First-principles data

## Hf2TiVN4 (11-20) (R-3m), slab thickness = 7.7 Å
r2SCAN meta-GGA results
remark: doubtful
WF: 3.5 eV

## SnSb2Te4 (R-3m), Ru substituting for Sb, 1 in 8
r2SCAN+rVV10 results
calculated energy separation between the highest filled and lowest empty states: 0.000 eV

## IrPtNi2Al4 (Cm), Pd at the Ni position (Pd_{Ni}) (next to 8 Al, 4 Ir, 1 Ni and 1 Pt), 1/8 substitution
DFT-LDA results
near-Fermi-level density of states (DOS, window half-width ≈ 0.4 eV): 0.427 states/eV per atom

## Mg3CdSn2O8 (Pm)
HSE06 hybrid DFT results
mixing energy relative to Cd2SnO4 and Mg2SnO4 in the Pbam structure: 22.54 meV/atom

## HfIr2In (I4/mmm), neutral Ir on the Hf site (Ir_{Hf}), 32-atom supercell, referenced to the pure elements
MS-PBEl results
remark: doubtful: it includes the strain energy of another functional's geometry
formation energy: 3.5 eV

## Zr2Pd2Ag2InAl (P-4m2)
HSE06 hybrid DFT results
near-Fermi-level density of states (DOS, window half-width ≈ 0.4 eV): 0.326 states/eV per atom

## InAl5Te3Se3 (Cm)
PET-OMAD-S+D3(BJ) (machine-learned potential) results
volume per atom: 26 Å³ per atom

## Y6PdBi2 (P31m), neutral Y-site vacancy (V_{Y}) (11-fold site), 27-site supercell
r2SCAN meta-GGA results
near-Fermi-level density of states (DOS, window half-width ≈ 0.4 eV): 1.064 states/eV per atom

## ZnIn2GeO6 (R3), Mg at the In position (Mg_{In}) (site 1 of 2), 1/8 substitution
DSH results
total spin magnetic moment of the cell: 1 μ_B

## CaZn2Al2 (P4/nmm)
PET-OMat-S (machine-learned potential) results
volume per atom: 20 Å³ per atom

## Sc2Hf2N3 (001) (C2/m), slab thickness = 10.8 Å
r2SCAN meta-GGA results
nearest-neighbor distance averaged over all atoms: 2.189 Å
height difference between the highest and lowest nuclei in the film: 9.304 Å
min. internuclear distance: 2.175 Å

## C15 NbCo2 (Fd-3m), Cd substituting for Nb, 1 in 8
TM results
near-Fermi-level density of states (DOS, window half-width ≈ 0.4 eV): 1.392 states/eV per atom
degree of spin polarisation around EF: -14.11 %
total spin magnetic moment of the cell: 19.17 μ_B
largest local magnetic moment (spin contribution): 1.209 μ_B

## ScAgTe2 (P-3m1)
r2SCAN+D3(BJ)-ATM results
formation energy: -0.9 eV per atom

## In2Ga4PAs5 (P3m1), neutral As on the Ga site (As_{Ga}) (site 3 of 4), 36-site supercell
r2SCAN meta-GGA results
total spin magnetic moment of the cell: 0.000 μ_B
largest local magnetic moment (spin contribution): 0.000 μ_B

## AgInTe2 (Pna2_1)
N12-SX results
calculated Eg: 1.0 eV
experimental value: AgInTe2 (I-42d): band gap = 0.96 eV

## TaW3Mo4 (Immm)
EAM (force field) results
volume per atom: 16 Å³ per atom